Relaxed structures from a DFT study of H on O's site in YOF (R-3m)

They can include metastable forms and reference structures, such as a clean host or a free molecule. Learned potentials proposed many of the starting structures, and made any amorphous part.

A periodic cell (F22HO21Y22, charge -4, atomic moments summing to 0.6 μB), relaxed in r2SCAN:
66
Lattice="7.5924 -6.5752 0 -7.5924 -2.1917 6.2998 -1.8981 -7.6711 -6.2998" pbc="T T T"
F 0.054 -8.808 -5.71
Y 3.896 -13.243 -4.468
Y 1.837 -9.847 -4.55
Y -1.911 -9.712 -4.475
Y -0.123 -6.668 -4.484
O -0.003 -11.022 -4.038
O 3.753 -10.916 -4.022
H -1.905 -6.032 -3.385
O -0.01 -13.172 -2.299
O 1.946 -9.892 -2.277
O 5.7 -9.842 -2.288
O -3.928 -6.504 -2.153
O 0.118 -6.513 -2.164
O -1.878 -9.994 -2.145
Y -1.921 -7.689 -1.869
Y 3.818 -10.975 -1.759
Y -3.797 -10.897 -1.798
Y 0.012 -10.935 -1.778
Y -5.667 -7.718 -1.77
Y 1.864 -7.71 -1.773
Y -0.016 -4.403 -1.755
Y 5.689 -7.675 -1.748
F -5.675 -12.074 -0.719
F -1.893 -12.121 -0.66
F -7.604 -8.775 -0.688
F -3.812 -8.792 -0.651
F 0.022 -8.783 -0.654
F 3.793 -8.773 -0.688
F -1.913 -5.479 -0.67
F 1.993 -5.482 -0.672
F -0.006 -2.214 -0.693
F 1.823 -12.014 -0.636
F -1.914 -14.237 0.61
F -5.653 -7.653 0.648
F 5.647 -7.7 0.582
F 0.017 -4.48 0.619
F -3.789 -10.971 0.651
F -0.035 -10.952 0.688
F -1.889 -7.702 0.702
F 1.894 -7.698 0.665
F -3.804 -4.401 0.669
F 3.806 -4.357 0.654
Y -1.917 -12.14 1.737
Y -3.793 -8.779 1.711
Y 0.004 -8.798 1.707
Y -5.692 -5.498 1.71
Y -1.877 -5.508 1.709
Y 1.896 -5.476 1.711
Y 3.894 -8.723 1.769
O 3.729 -6.549 2.247
O -1.893 -3.391 2.235
O -1.903 -9.893 2.277
O 1.89 -9.881 2.27
O -5.64 -9.841 2.255
O -3.791 -6.583 2.289
O 0.009 -6.612 2.283
O -7.555 -6.538 2.268
O -3.778 -8.776 3.991
O -0.01 -8.784 3.984
O -5.677 -5.502 4.011
O -1.877 -5.504 3.993
O -3.887 -2.245 4.026
Y -3.772 -6.583 4.577
Y 0.015 -6.577 4.567
Y -5.724 -3.318 4.556
F -1.906 -7.681 5.588

A periodic cell (F22HO21Y22, charge -4, atomic moments summing to 0.6 μB), relaxed in r2SCAN:
66
Lattice="7.5924 -6.5752 0 -7.5924 -2.1917 6.2998 -1.8981 -7.6711 -6.2998" pbc="T T T"
F 0.042 -8.777 -5.67
Y 1.845 -9.825 -4.523
Y -1.915 -9.737 -4.465
Y -0.102 -6.603 -4.458
Y 3.891 -13.191 -4.435
O 0.005 -10.993 -4.003
O 3.729 -10.899 -4.015
H -1.877 -7.662 -3.982
O 1.96 -7.637 -4.007
O -0.016 -13.148 -2.275
O -5.768 -9.899 -2.251
O 1.94 -9.876 -2.255
O 5.7 -9.764 -2.251
O -1.869 -9.975 -2.134
O -3.931 -6.497 -2.1
O 0.127 -6.52 -2.128
Y 3.854 -10.964 -1.756
Y -3.788 -10.881 -1.758
Y -1.922 -7.647 -1.834
Y -0.055 -4.4 -1.755
Y 0.018 -10.926 -1.736
Y -5.675 -7.696 -1.739
Y 1.882 -7.692 -1.741
Y 5.691 -7.63 -1.721
F -5.681 -12.051 -0.681
F -7.602 -8.754 -0.671
F 3.793 -8.741 -0.653
F 0.001 -2.183 -0.671
F -1.892 -12.104 -0.63
F 1.821 -12.007 -0.608
F -3.822 -8.78 -0.624
F 0.039 -8.774 -0.627
F -1.9 -5.439 -0.62
F 1.975 -5.447 -0.641
F -1.903 -14.233 0.638
F 5.661 -7.667 0.619
F -3.784 -10.955 0.68
F -0.035 -10.935 0.723
F -1.89 -7.669 0.691
F 1.898 -7.663 0.699
F -5.667 -7.646 0.689
F -3.801 -4.371 0.693
F 0.015 -4.407 0.672
F 3.807 -4.35 0.688
Y -3.791 -8.762 1.737
Y 0 -8.776 1.728
Y -5.679 -5.464 1.737
Y -1.881 -5.482 1.739
Y 1.896 -5.453 1.735
Y -1.911 -12.151 1.783
Y 3.888 -8.7 1.791
O -1.902 -9.85 2.301
O 1.892 -9.847 2.295
O -3.783 -6.562 2.31
O 0 -6.584 2.303
O -7.523 -6.516 2.279
O 3.724 -6.532 2.287
O -1.9 -3.363 2.271
O -0.001 -8.752 4.009
O -3.783 -8.739 4.024
O -5.677 -5.474 4.03
O -1.882 -5.475 4.024
Y -3.784 -6.556 4.604
Y 0.011 -6.552 4.589
Y -5.722 -3.296 4.583
F -1.902 -7.645 5.618

A periodic cell (F22HO21Y22, charge -4, atomic moments summing to 0.6 μB), relaxed in r2SCAN with forces of up to 0.30 eV/Å left:
66
Lattice="7.5924 -6.5752 0 -7.5924 -2.1917 6.2998 -1.8981 -7.6711 -6.2998" pbc="T T T"
F -0.082 -8.742 -5.646
Y 1.858 -9.909 -4.575
Y 3.82 -13.219 -4.478
Y -1.936 -9.788 -4.459
O 1.935 -7.799 -4.1
O -0.008 -10.992 -4.004
O 3.755 -10.954 -4.018
H -1.829 -7.594 -3.967
O -0.004 -13.162 -2.294
O -5.767 -9.912 -2.279
O 1.924 -9.853 -2.278
O 5.685 -9.846 -2.3
O -1.86 -10.044 -2.167
O -0.101 -6.612 -2.191
O -3.9 -6.451 -2.197
Y -3.822 -10.918 -1.776
Y -5.643 -7.716 -1.798
Y -1.999 -7.744 -1.846
Y 1.857 -7.571 -1.823
Y 0.063 -4.441 -1.815
Y 0.051 -10.958 -1.719
Y 3.808 -10.919 -1.714
Y 5.722 -7.69 -1.75
F -5.718 -12.053 -0.661
F 0.015 -8.782 -0.676
F -7.59 -8.745 -0.694
F -1.914 -5.434 -0.665
F -0.019 -2.217 -0.683
F -1.884 -12.164 -0.626
F 1.852 -12.024 -0.624
F -3.831 -8.781 -0.636
F 3.837 -8.741 -0.629
F 1.899 -5.481 -0.632
F -3.782 -10.977 0.628
F -5.693 -7.662 0.584
F -1.895 -7.681 0.642
F 5.781 -7.612 0.618
F -1.925 -14.367 0.671
F -0.041 -10.928 0.673
F 1.879 -7.672 0.657
F -3.819 -4.364 0.683
F 0.026 -4.398 0.669
F 3.773 -4.397 0.665
Y -1.969 -12.044 1.727
Y 0 -8.787 1.693
Y -1.86 -5.488 1.692
Y 1.868 -5.474 1.738
Y -7.485 -8.705 1.849
Y -3.898 -8.707 1.79
Y 3.856 -8.74 1.759
Y -5.699 -5.581 1.79
O -7.7 -6.475 2.211
O -3.695 -6.515 2.235
O 3.715 -6.548 2.233
O -1.896 -3.358 2.234
O 1.881 -9.85 2.28
O -1.91 -9.849 2.275
O 0.001 -6.598 2.292
O -0.015 -8.752 4.001
O -1.897 -5.474 4
O -3.707 -8.831 4.053
O -5.693 -5.37 4.055
Y -3.883 -6.63 4.501
Y -0.021 -6.567 4.583
Y -5.734 -3.262 4.579
F -1.924 -7.648 5.596

A periodic cell (F22HO21Y22, charge -5), relaxed in r2SCAN:
66
Lattice="7.5924 -6.5752 0 -7.5924 -2.1917 6.2998 -1.8981 -7.6711 -6.2998" pbc="T T T"
F -0.029 -8.772 -5.72
Y 3.832 -13.186 -4.482
Y 1.836 -9.83 -4.543
Y -0.067 -6.705 -4.492
Y -1.875 -9.769 -4.439
O -0.008 -11.044 -4.071
O 3.793 -10.95 -4.021
H -3.36 -8.527 -3.385
O 0.007 -13.137 -2.295
O -5.724 -9.881 -2.291
O 1.97 -9.892 -2.277
O 5.596 -9.895 -2.229
O -3.901 -6.516 -2.223
O 0.075 -6.449 -2.212
O -1.936 -10.064 -2.136
Y -1.871 -7.745 -1.872
Y 0.026 -10.889 -1.801
Y 1.812 -7.691 -1.793
Y 5.781 -7.718 -1.811
Y -0.017 -4.278 -1.804
Y -3.849 -10.971 -1.738
Y 3.791 -10.989 -1.718
Y -5.695 -7.696 -1.744
F -5.713 -12.061 -0.686
F -3.805 -8.779 -0.689
F -7.559 -8.745 -0.683
F -1.917 -5.514 -0.687
F 1.977 -5.493 -0.653
F -1.907 -12.156 -0.576
F 1.838 -12.005 -0.649
F 0 -8.771 -0.644
F 3.803 -8.738 -0.644
F -0.002 -2.218 -0.598
F -1.922 -14.376 0.648
F -3.825 -10.973 0.644
F -0.026 -10.942 0.598
F -5.629 -7.607 0.624
F 5.755 -7.631 0.594
F -0.007 -4.462 0.624
F -1.888 -7.675 0.699
F 1.864 -7.677 0.654
F -3.779 -4.404 0.66
F 3.804 -4.353 0.673
Y -3.817 -8.714 1.704
Y 3.902 -8.723 1.734
Y -1.89 -5.514 1.699
Y 1.862 -5.511 1.697
Y -1.823 -12.032 1.8
Y 0.006 -8.895 1.799
Y -5.808 -5.427 1.788
O -5.63 -9.827 2.227
O -2.009 -9.822 2.222
O 2.038 -9.795 2.206
O -7.601 -6.696 2.211
O -3.791 -6.551 2.296
O -0.006 -6.587 2.305
O 3.726 -6.56 2.258
O -1.902 -3.368 2.265
O -3.796 -8.785 3.985
O -1.89 -5.488 4.014
O 0.001 -8.64 4.073
O -5.592 -5.562 4.055
Y -5.808 -3.366 4.476
Y -3.761 -6.634 4.577
Y 0.019 -6.526 4.592
F -1.928 -7.669 5.609

A periodic cell (F22HO21Y22, charge -5), relaxed in r2SCAN with forces of up to 0.17 eV/Å left:
66
Lattice="7.5924 -6.5752 0 -7.5924 -2.1917 6.2998 -1.8981 -7.6711 -6.2998" pbc="T T T"
F -0.176 -8.721 -5.424
Y 1.899 -9.8 -4.569
Y 3.842 -13.12 -4.501
O 0.131 -10.965 -4.065
O 3.697 -10.936 -4.048
H -1.957 -7.737 -3.979
O 1.9 -7.658 -4.009
O -5.68 -9.939 -2.281
O 1.903 -9.913 -2.269
O 5.706 -9.787 -2.251
O -1.857 -9.658 -2.322
O 0.057 -13.274 -2.234
O 0.094 -6.664 -2.244
O 3.677 -6.664 -2.223
O -3.925 -6.646 -2.221
Y -0.112 -11.065 -1.803
Y -3.657 -10.95 -1.8
Y 3.874 -11.019 -1.775
Y -0.08 -4.44 -1.797
Y -5.726 -7.775 -1.694
Y 1.884 -7.775 -1.696
Y -1.91 -7.516 -1.75
F 1.851 -12.086 -0.692
F -3.788 -8.792 -0.651
F 3.86 -8.789 -0.663
F 1.875 -5.474 -0.661
F 0.047 -2.27 -0.655
F -5.933 -12.09 -0.55
F -1.886 -12.058 -0.593
F -7.526 -8.885 -0.617
F -0.011 -8.799 -0.631
F -1.921 -5.463 -0.58
F -1.886 -14.352 0.555
F -3.85 -11.009 0.605
F -1.923 -7.673 0.603
F 1.965 -7.705 0.634
F -3.867 -4.384 0.625
F -0.008 -4.446 0.602
F -0.006 -10.984 0.664
F -5.699 -7.691 0.686
F 5.782 -7.657 0.72
F 3.838 -4.462 0.68
Y 3.763 -8.769 1.724
Y -5.696 -5.442 1.691
Y -1.91 -12.229 1.78
Y -0.139 -8.804 1.788
Y -7.657 -8.73 1.785
Y -3.697 -8.715 1.81
Y 1.879 -5.47 1.782
Y -0.018 -2.471 1.787
Y -1.816 -5.576 1.912
O 0.119 -6.68 2.12
O -1.948 -10.058 2.225
O -7.517 -6.563 2.228
O -3.902 -6.528 2.245
O -2.032 -3.284 2.217
O 1.878 -9.858 2.299
O 3.808 -6.615 2.31
O -5.735 -5.518 3.973
O 0.092 -8.847 4.074
O -2.07 -5.398 4.237
Y -0.15 -6.554 4.411
Y -1.899 -9.732 4.513
Y -3.8 -6.669 4.534
Y -5.69 -3.351 4.571
F -1.913 -7.708 5.693

A periodic cell (F22HO21Y22, charge -5, atomic moments summing to 1.2 μB), relaxed in r2SCAN with forces of up to 0.11 eV/Å left:
66
Lattice="7.5924 -6.5752 0 -7.5924 -2.1917 6.2998 -1.8981 -7.6711 -6.2998" pbc="T T T"
F 0.069 -8.824 -5.714
Y 1.875 -9.86 -4.569
Y 3.915 -13.222 -4.498
Y -1.912 -9.719 -4.5
Y -0.131 -6.695 -4.516
O -0.008 -11.003 -4.043
O 3.766 -10.932 -4.009
O 1.924 -7.664 -4.03
H -3.369 -8.522 -3.409
O 0.001 -13.141 -2.29
O -5.723 -9.884 -2.285
O 1.897 -9.872 -2.304
O -1.896 -9.979 -2.187
O 5.589 -9.894 -2.206
O -3.913 -6.532 -2.17
O 0.073 -6.525 -2.182
Y -3.811 -10.943 -1.757
Y -0.001 -10.929 -1.777
Y -1.911 -7.673 -1.821
Y 1.872 -7.675 -1.755
Y 5.802 -7.725 -1.815
Y -0.018 -4.309 -1.814
Y 3.765 -10.986 -1.734
Y -5.701 -7.701 -1.746
F -5.665 -12.079 -0.722
F -3.795 -8.799 -0.682
F 0.009 -8.789 -0.662
F 3.716 -8.783 -0.67
F -7.576 -8.742 -0.668
F -1.919 -5.504 -0.673
F 1.987 -5.5 -0.657
F -1.901 -12.074 -0.642
F 1.822 -11.996 -0.646
F 0.007 -2.219 -0.604
F 5.624 -7.721 0.547
F -1.92 -14.204 0.645
F -3.831 -10.972 0.646
F -0.029 -10.958 0.62
F -5.608 -7.617 0.617
F 0.006 -4.459 0.616
F -1.888 -7.68 0.703
F 1.86 -7.666 0.672
F -3.785 -4.415 0.668
F 3.803 -4.356 0.669
Y -3.835 -8.735 1.717
Y 3.884 -8.721 1.741
Y -1.881 -5.508 1.706
Y 1.876 -5.487 1.704
Y -1.825 -12.069 1.818
Y 0.001 -8.9 1.79
Y -5.79 -5.437 1.794
O -2.015 -9.833 2.219
O 2.024 -9.802 2.214
O -7.559 -6.702 2.211
O -3.778 -6.564 2.305
O 0.003 -6.578 2.301
O 3.729 -6.555 2.269
O -1.9 -3.364 2.267
O -3.781 -8.79 4
O 0.011 -8.64 4.048
O -1.873 -5.482 4.009
O -5.588 -5.569 4.064
Y -5.805 -3.37 4.488
Y -3.744 -6.621 4.58
Y 0.014 -6.534 4.59
F -1.897 -7.667 5.62

A periodic cell (F44HO43Y44, charge -5), relaxed in r2SCAN with forces of up to 0.13 eV/Å left:
132
Lattice="-1.8981 -1.0959 12.5995 -11.3886 2.1917 -6.2998 3.7962 -10.9587 -6.2998" pbc="T T T"
O -7.592 -4.354 -8.603
O -5.633 -7.566 -8.51
Y -7.586 -8.834 -8.177
Y -3.883 -8.812 -8.11
Y -5.715 -5.475 -8.065
F -1.894 -9.87 -6.991
F -7.598 -6.529 -6.975
F -3.764 -6.527 -6.963
F -9.471 -3.297 -6.985
F -9.497 1.11 -5.73
F -0.04 -8.754 -5.637
F -7.586 -8.742 -5.611
F -3.782 -8.741 -5.64
F -9.509 -5.489 -5.621
F -5.694 -5.464 -5.63
F -1.884 -5.481 -5.614
F -7.58 -2.201 -5.638
Y -1.906 -9.856 -4.579
Y -5.671 -9.833 -4.59
Y -7.607 -6.601 -4.602
Y 0.013 -6.619 -4.564
Y -3.791 -6.546 -4.585
Y -9.509 -3.294 -4.598
Y -5.685 -3.27 -4.587
Y 1.946 -9.93 -4.494
Y -7.701 0.06 -4.543
O -9.501 -1.177 -4.065
O -1.918 -7.668 -4.007
O 1.901 -7.684 -4.013
O -5.689 -7.644 -4.024
O -7.591 -4.387 -4.043
O -3.8 -4.379 -4.029
O -5.71 -1.093 -4.038
O -5.688 -9.853 -2.302
O -1.9 -9.855 -2.291
O -7.587 -6.562 -2.318
O -3.81 -6.586 -2.299
O -0.007 -6.574 -2.293
O -9.488 -3.295 -2.313
O -5.706 -3.287 -2.324
O -7.516 -0.057 -2.275
O -3.787 0.002 -2.302
O 1.81 -9.769 -2.216
O -2.002 -3.352 -2.249
O -11.409 -0.172 -2.157
Y -7.602 -4.371 -1.773
Y 0.005 -4.268 -1.796
Y -5.654 -1.099 -1.755
Y -1.783 -1.149 -1.81
Y -9.473 -1.045 -1.775
Y -5.713 -7.689 -1.735
Y -1.888 -7.657 -1.742
Y 1.906 -7.652 -1.747
Y -9.49 -7.637 -1.726
Y -3.829 -4.403 -1.748
F -3.78 -8.764 -0.703
F -7.562 -8.722 -0.683
F -0.055 -8.727 -0.652
F -5.726 -5.462 -0.712
F -1.93 -5.508 -0.691
F -9.464 -5.446 -0.699
F -7.569 -2.226 -0.697
F -3.815 -2.208 -0.677
F -9.472 1.098 -0.65
F 0.004 -2.219 -0.601
F -9.496 -7.646 0.628
F -5.613 -7.61 0.642
F -0.014 -4.456 0.644
F -1.889 -1.077 0.587
F -0.026 -10.925 0.66
F -1.915 -7.664 0.69
F -7.579 -4.383 0.667
F -3.815 -4.408 0.659
F -9.448 -1.101 0.655
F -5.707 -1.094 0.663
Y 0.009 -8.785 1.736
Y -3.785 -8.741 1.742
Y -9.491 -5.505 1.737
Y -5.692 -5.479 1.728
Y -1.884 -5.478 1.714
Y -7.598 -2.196 1.709
Y -3.731 -2.156 1.732
Y -7.648 -8.853 1.803
Y -11.466 -2.148 1.777
Y 0.024 -2.089 1.843
O -5.618 -9.805 2.233
O -11.28 0.049 2.217
O 1.888 -9.855 2.281
O -1.893 -9.847 2.296
O -7.568 -6.556 2.267
O -3.791 -6.557 2.305
O -0.005 -6.591 2.292
O -1.922 -3.35 2.254
O -9.473 -3.291 2.266
O -5.679 -3.277 2.265
O -7.584 0.001 2.279
O -3.865 0.015 2.265
H -1.467 -0.851 2.893
O -3.794 -8.76 4.015
O -0.007 -8.752 4.017
O -5.684 -5.468 3.997
O -1.891 -5.495 4.009
O -11.279 -2.249 4.049
O -7.567 -2.181 3.987
O -3.826 -2.202 4.002
Y -5.683 -3.286 4.548
Y -1.916 -3.284 4.529
Y -11.488 -0.056 4.488
Y -3.757 -0.006 4.547
Y -1.897 -9.881 4.573
Y -3.798 -6.582 4.574
Y 0.003 -6.556 4.574
Y -9.453 -3.288 4.554
Y -7.604 0.012 4.558
F -0.02 -10.929 5.613
F -1.9 -7.669 5.608
F -7.574 -4.375 5.606
F -3.811 -4.394 5.614
F -9.453 -1.092 5.612
F -5.704 -1.096 5.6
F -1.931 -1.104 5.637
F 0.008 -4.479 5.674
F -1.898 -3.303 6.893
F 0.018 -6.648 6.979
F -5.71 -3.286 6.955
F -7.579 0.031 6.959
Y -5.737 -1.075 8.019
Y -3.686 -4.325 8.095
Y -1.889 -1.201 8.07
O -1.881 -5.598 8.532
O -3.896 -2.125 8.512
O -1.887 -0.969 10.348

A periodic cell (F44HO43Y44, charge -4, atomic moments summing to 0.6 μB), relaxed in r2SCAN:
132
Lattice="-1.8981 -1.0959 12.5995 -11.3886 2.1917 -6.2998 3.7962 -10.9587 -6.2998" pbc="T T T"
H -7.581 -7.125 -9.689
O -7.587 -4.353 -8.575
O -5.584 -7.594 -8.44
Y -7.593 -8.775 -8.155
Y -3.848 -8.803 -8.069
Y -5.705 -5.491 -8.055
F -1.887 -9.875 -6.979
F -9.477 -3.281 -6.991
F -7.591 -6.532 -6.935
F -3.722 -6.526 -6.921
F -9.433 1.073 -5.715
F -7.596 -8.772 -5.567
F -3.792 -8.753 -5.603
F -0.043 -8.728 -5.639
F -9.517 -5.482 -5.607
F -5.681 -5.468 -5.596
F -1.867 -5.464 -5.577
F -7.587 -2.196 -5.629
Y -5.7 -9.867 -4.581
Y -1.894 -9.857 -4.568
Y -7.602 -6.584 -4.587
Y -3.798 -6.574 -4.568
Y -9.512 -3.282 -4.57
Y -5.71 -3.271 -4.571
Y 2.008 -9.951 -4.464
Y 0.009 -6.592 -4.549
Y -7.694 0.058 -4.518
O -5.697 -7.667 -4.008
O -1.91 -7.662 -3.991
O 1.855 -7.635 -4
O -7.596 -4.39 -4.023
O -3.795 -4.377 -4.008
O -9.501 -1.168 -4.048
O -5.692 -1.096 -4.021
O -5.694 -9.864 -2.298
O -1.915 -9.864 -2.287
O -7.607 -6.574 -2.302
O -3.813 -6.574 -2.286
O -0.023 -6.566 -2.268
O -9.5 -3.295 -2.299
O -5.706 -3.3 -2.308
O -1.9 -3.29 -2.293
O -7.512 -0.038 -2.265
O -3.791 0 -2.295
O 1.784 -9.79 -2.137
O -11.395 -0.122 -2.128
Y -9.488 -1.026 -1.788
Y -9.502 -7.679 -1.723
Y -5.712 -7.673 -1.722
Y -1.9 -7.683 -1.727
Y 1.914 -7.685 -1.747
Y -7.621 -4.375 -1.747
Y -3.805 -4.383 -1.733
Y 0.002 -4.382 -1.714
Y -5.68 -1.109 -1.741
Y -1.89 -1.09 -1.727
F -7.583 -8.76 -0.714
F -3.795 -8.775 -0.699
F -9.493 -5.452 -0.705
F -5.712 -5.461 -0.713
F -1.932 -5.484 -0.702
F -7.584 -2.214 -0.687
F -3.815 -2.217 -0.711
F 0 -2.206 -0.714
F -0.084 -8.731 -0.629
F -9.459 1.077 -0.621
F -9.494 -7.605 0.591
F -5.645 -7.633 0.639
F -0.015 -4.467 0.637
F -1.96 -1.126 0.588
F -0.027 -10.956 0.698
F -1.936 -7.655 0.697
F -7.596 -4.385 0.661
F -3.807 -4.394 0.66
F -9.483 -1.116 0.695
F -5.703 -1.104 0.67
Y -0.017 -8.768 1.735
Y -5.693 -5.479 1.733
Y -1.898 -5.471 1.747
Y -11.373 -2.213 1.719
Y -7.584 -2.21 1.718
Y -7.706 -8.853 1.833
Y -3.811 -8.75 1.751
Y -9.488 -5.566 1.771
Y -3.708 -2.14 1.782
Y -0.004 -2.033 1.839
O -1.904 -9.865 2.299
O 1.879 -9.861 2.286
O -5.639 -9.816 2.268
O -3.803 -6.564 2.309
O -0.013 -6.59 2.302
O -7.545 -6.532 2.282
O -1.901 -3.357 2.264
O -9.486 -3.306 2.284
O -5.699 -3.289 2.276
O -11.387 -0.015 2.285
O -7.599 -0.009 2.283
O -3.86 0.038 2.264
O -3.785 -8.76 4.027
O -0.007 -8.769 4.019
O -5.677 -5.478 4.019
O -1.896 -5.484 4.024
O -11.38 -2.196 4.008
O -7.594 -2.194 3.992
O -3.882 -2.23 4.04
Y -5.711 -3.306 4.549
Y -1.909 -3.223 4.522
Y -3.751 -0.036 4.529
Y -1.906 -9.861 4.588
Y -3.792 -6.571 4.573
Y -0.003 -6.557 4.575
Y -9.487 -3.285 4.559
Y -11.395 -0.002 4.57
Y -7.587 -0.006 4.561
F -0.015 -10.959 5.594
F -1.896 -7.654 5.623
F -7.589 -4.371 5.629
F -3.808 -4.397 5.644
F -9.462 -1.107 5.59
F -5.727 -1.106 5.629
F 0.003 -4.459 5.666
F -1.938 -1.114 5.679
F -0.001 -6.605 6.999
F -5.693 -3.291 6.991
F -1.9 -3.305 7.003
F -7.591 0.011 6.978
Y -3.785 -4.384 8.034
Y -5.716 -1.091 8.03
Y -1.894 -1.096 8.011
O -1.887 -5.476 8.604
O -3.8 -2.192 8.583
O -1.897 -1.098 10.286

A periodic cell (F22HO21Y22, charge -5), relaxed in r2SCAN with forces of up to 0.42 eV/Å left:
66
Lattice="7.5924 -6.5752 0 -7.5924 -2.1917 6.2998 -1.8981 -7.6711 -6.2998" pbc="T T T"
F 0.139 -8.826 -5.725
H -1.897 -7.655 -5.395
Y 3.974 -13.222 -4.455
Y 1.842 -9.81 -4.53
Y -1.888 -9.622 -4.469
Y -0.175 -6.654 -4.465
O -0.026 -10.986 -4.02
O 3.734 -10.921 -4.034
O 0.011 -13.134 -2.284
O -5.777 -9.893 -2.274
O 1.962 -9.876 -2.291
O 5.705 -9.739 -2.264
O -1.868 -9.945 -2.123
O -3.916 -6.493 -2.096
O 0.123 -6.496 -2.1
Y -1.899 -7.642 -1.87
Y 3.865 -10.964 -1.782
Y -3.774 -10.86 -1.79
Y 0.02 -10.888 -1.772
Y -5.645 -7.695 -1.77
Y 1.866 -7.69 -1.783
Y -0.06 -4.393 -1.772
Y 5.696 -7.612 -1.722
F -1.887 -12.055 -0.68
F -5.621 -12.039 -0.747
F 3.757 -8.754 -0.699
F -7.573 -8.737 -0.677
F 2.013 -5.47 -0.662
F 0.006 -2.189 -0.678
F 1.836 -11.934 -0.614
F -3.803 -8.795 -0.625
F 0.063 -8.776 -0.615
F -1.914 -5.422 -0.62
F -1.889 -14.114 0.603
F 5.581 -7.721 0.577
F -5.596 -7.582 0.633
F 0.034 -4.462 0.628
F -3.778 -10.956 0.7
F -0.045 -10.936 0.728
F -1.871 -7.651 0.72
F 1.913 -7.662 0.702
F -3.782 -4.344 0.713
F 3.753 -4.275 0.654
Y 0.009 -8.765 1.725
Y -3.781 -8.74 1.726
Y -5.676 -5.464 1.723
Y -1.854 -5.469 1.733
Y 1.913 -5.438 1.716
Y -1.903 -12.138 1.777
Y 3.896 -8.692 1.78
O -5.638 -9.778 2.259
O -1.892 -9.834 2.295
O 1.885 -9.847 2.29
O 0.03 -6.575 2.301
O -7.509 -6.536 2.263
O -3.774 -6.541 2.307
O 3.756 -6.498 2.252
O -1.854 -3.344 2.255
O -3.771 -8.729 4.004
O 0.004 -8.739 4.003
O -5.671 -5.47 4.027
O -1.849 -5.479 4
Y -3.772 -6.54 4.591
Y 0.039 -6.538 4.587
Y -5.723 -3.291 4.579
F -1.916 -7.624 5.628

A periodic cell (F22HO21Y22, charge -5), relaxed in r2SCAN with forces of up to 0.37 eV/Å left:
66
Lattice="7.5924 -6.5752 0 -7.5924 -2.1917 6.2998 -1.8981 -7.6711 -6.2998" pbc="T T T"
F 0.064 -8.79 -5.726
Y 3.919 -13.2 -4.465
Y 1.799 -9.8 -4.53
Y -1.898 -9.682 -4.478
Y -0.146 -6.647 -4.471
H -1.91 -7.65 -4.174
O -0.006 -11.023 -4.05
O 3.704 -10.894 -4.047
O -0.015 -13.151 -2.307
O -5.783 -9.903 -2.274
O 1.961 -9.894 -2.268
O 5.699 -9.75 -2.271
O -1.892 -9.952 -2.096
O -3.905 -6.514 -2.099
O 0.104 -6.509 -2.089
Y -1.898 -7.659 -1.88
Y 3.867 -10.976 -1.794
Y -3.795 -10.88 -1.788
Y 0.01 -10.899 -1.79
Y -5.663 -7.698 -1.78
Y 1.853 -7.71 -1.792
Y -0.062 -4.398 -1.791
Y 5.686 -7.624 -1.748
F -5.674 -12.059 -0.721
F -1.897 -12.107 -0.678
F -7.601 -8.751 -0.698
F 3.784 -8.741 -0.692
F 1.981 -5.443 -0.673
F 0.002 -2.184 -0.699
F 1.815 -12.006 -0.644
F -3.838 -8.786 -0.641
F 0.048 -8.783 -0.634
F -1.905 -5.43 -0.634
F -1.904 -14.199 0.597
F 5.638 -7.685 0.577
F 0.012 -4.415 0.637
F 3.804 -4.349 0.648
F -3.782 -10.958 0.654
F -0.04 -10.943 0.692
F -1.885 -7.672 0.654
F 1.898 -7.665 0.668
F -5.662 -7.633 0.653
F -3.804 -4.367 0.666
Y -3.783 -8.759 1.705
Y 0.002 -8.785 1.699
Y -5.68 -5.468 1.699
Y -1.875 -5.481 1.712
Y 1.891 -5.461 1.701
Y -1.919 -12.182 1.766
Y 3.914 -8.687 1.77
O -5.612 -9.802 2.249
O -7.512 -6.518 2.248
O 3.721 -6.519 2.249
O -1.893 -3.375 2.24
O 1.888 -9.851 2.266
O -1.899 -9.849 2.274
O -3.78 -6.559 2.279
O -0.001 -6.594 2.271
O -0.001 -8.753 3.978
O -3.783 -8.735 3.994
O -5.673 -5.475 3.997
O -1.88 -5.487 3.992
Y -3.786 -6.556 4.578
Y 0.019 -6.552 4.561
Y -5.727 -3.298 4.551
F -1.9 -7.646 5.593
